Simulation summary

formula; symmetry; case; experimental value; functional; remark; result
LaPO4; P21/c; neutral La vacancy, 24-atom cell; undoped LaPO4 (P21/c): optical gap 8.0 eV (host exciton creation energy near 10 K); r2SCAN+rVV10; -; "calculated widest gap near the Fermi level 4.588 eV; calculated gap between filled and empty levels 0.105 eV"
Ga₆AlAs₇; R3, #146; neutral Va_As center (site 3 of 3), supercell of 42 atoms; -; DD-PBE0; doubtful; "calculated widest gap near the Fermi level 0.438 eV; net spin moment of the cell 1 μB"
Lu2ScAlO6; R3; Pb substituting for Sc, 1 in 4; -; HSE; -; "calculated widest gap near the Fermi level 2.321 eV; calculated gap between filled and empty levels 1.014 eV; net spin moment of the cell 1 μB; largest spin moment on one atom 0.199 μB"
Li3BiO4; P2/c; neutral O vacancy (5-fold site), 32-atom cell; -; DFT-LDA; doubtful; calculated widest gap near the Fermi level 0.855 eV
InGa5P2As4; Pmm2; Hg substituting for Ga (site 1 of 5), 1 in 10; -; HSE; -; "calculated widest gap near the Fermi level 1.111 eV; calculated gap between filled and empty levels 0.000 eV"
LiLuC2O6; R-3; Ti substituting for Lu, 1 in 4; -; HSE; doubtful; calculated widest gap near the Fermi level 3.162 eV
Hg₂Zn₄SeTe₅; Cm, #8; neutral Va_Zn center (site 3 of 4), supercell of 36 atoms; -; HSE; -; "calculated widest gap near the Fermi level 1.167 eV; calculated gap between filled and empty levels 0.000 eV"
CdZnO₂; Cmmm, #65; neutral Va_O center (next to 2 Cd and 2 Zn), supercell of 32 atoms; -; GGA-PBEsol; -; "calculated widest gap near the Fermi level 1.118 eV; calculated gap between filled and empty levels 1.118 eV"
In₆AlSb₇; R3, #146; -; -; GW (G0W0 from r2SCAN); -; "calculated widest gap near the Fermi level 0.519 eV; calculated gap between filled and empty levels 0.519 eV"
Mg2Zn5O7; Cm; neutral O vacancy (site 4 of 7), 28-atom cell; -; HISS; -; "calculated widest gap near the Fermi level 3.256 eV; calculated gap between filled and empty levels 3.256 eV"
KNaGdTaO₅; P4/nmm, #129; Cl_O center (6-fold site), substituted fraction x = 1/20; -; r2SCAN0; doubtful; calculated widest gap near the Fermi level 2.805 eV
In₆Ga₂TeSe₇; -; 2D slab; -; HISS; -; "calculated widest gap near the Fermi level 2.602 eV; calculated gap between filled and empty levels 2.602 eV"
HgZnTe₂; P1, #1; -; -; GW (G0W0 from r2SCAN); -; "calculated widest gap near the Fermi level 0.857 eV; calculated gap between filled and empty levels 0.857 eV"
ferroelectric LiNbO₃; R3c, #161; La_Nb center, substituted fraction x = 1/8; undoped LiNbO3 (R3c): optical gap 3.7 eV (298 K); HSE; -; "calculated widest gap near the Fermi level 2.176 eV; calculated gap between filled and empty levels 2.176 eV; net spin moment of the cell 2 μB; largest spin moment on one atom 0.622 μB"
quartz (SiO₂); P3₂21, #154; -; band gap 9.0 eV (quartz, approximate); B3PW91; -; "calculated widest gap near the Fermi level 8.063 eV; calculated gap between filled and empty levels 8.063 eV"
MgPb2SnS4; P-1; neutral Pb vacancy, 32-atom cell; -; HSE; -; "calculated widest gap near the Fermi level 0.986 eV; calculated gap between filled and empty levels 0.986 eV"